First-principles data

trigonal Be2MgP2 (P-3m1, trigonal) was studied in PET-MAD-S 1.6 (machine-learned potential), where its formation energy equals -0.57 eV per atom. Within GFN1-xTB (tight binding), cubic BAs (F-43m) (+2.4% biaxial strain in the (111) plane) is found to have an electron effective mass of 0.37 mₑ. Within r2SCAN meta-GGA, trigonal Al3CuIr (P3m1, trigonal) is found to have a resistivity–mean free path product in the basal plane of 13.95 10⁻¹⁶ Ω m², a ρλ along the c-axis of 28.23 10⁻¹⁶ Ω m², a Voigt-Reuss-Hill Poisson ratio ν_VRH of 0.254, a longitudinal sound speed in the polycrystalline material of 5.937 km/s, a transverse wave speed cT in a polycrystalline solid of 3.410 km/s and an elastic-constant Debye temperature TD of 454.8 K. Within B3LYP, trigonal CuScS2 (P3m1, trigonal) (+1.6% strain along [0001], no Poisson relaxation) is found to have a theoretical Eg (direct) of 2.836 eV. As measured, unstrained CuScS2 (P3m1) has a smallest direct gap of 2.3 eV (optical absorption).